Simulation summary

AlH3 (space group R-3c) by RPBE -> volume per atom 9.4 Å³/atom [experiment: AlH3 (Pnnm): volume = 9.52 Å³/atom (293 K, diffraction)]
potassium copper niobium sulfide K2CuNbS4 (space group Fddd) by DFT (PBEsol) -> volume per atom 25.5 Å³/atom [experiment: volume = 26.50 Å³/atom (diffraction)]
ScNi (space group Pm-3m) by DFT (PBEsol) -> volume per atom 15.2 Å³/atom [experiment: volume = 15.94 Å³/atom (diffraction)]
Eu3Sb4S9 (space group Pnma) by revPBE+D3 -> volume per atom 22.7 Å³/atom [experiment: volume = 24.77 Å³/atom (diffraction)]
Ba2B10O17 (space group P-1) by BEEF-vdW -> volume per atom 11.3 Å³/atom [experiment: volume = 10.64 Å³/atom (296 K, diffraction)]
B2 HoRh by r2SCAN0 -> volume per atom 19.2 Å³/atom [experiment: volume = 19.44 Å³/atom (diffraction)]
cubic Laves phase YIr2 by PBE+D3 -> volume per atom 17.7 Å³/atom [experiment: volume = 17.58 Å³/atom (diffraction)]
CrC6O6 (space group Pnma) by vdW-DF3-opt2 -> volume per atom 14.6 Å³/atom [experiment: volume = 15.90 Å³/atom (diffraction)]
barium aluminum selenide BaAl4Se7 (space group Pc) by DFT (r2SCAN) -> volume per atom 26.7 Å³/atom [experiment: volume = 25.32 Å³/atom (93 K, diffraction)]
AlB2-type LuB2 by SCAN -> volume per atom 11.0 Å³/atom [experiment: volume = 11.26 Å³/atom (diffraction)]
Sr2CdGe2OS6 (space group P-421m) by DFT (PBE) -> volume per atom 24.9 Å³/atom
Ni3Sn-type LaAl3 (space group P63/mmc) by DFT (r2SCAN) -> volume per atom 22.5 Å³/atom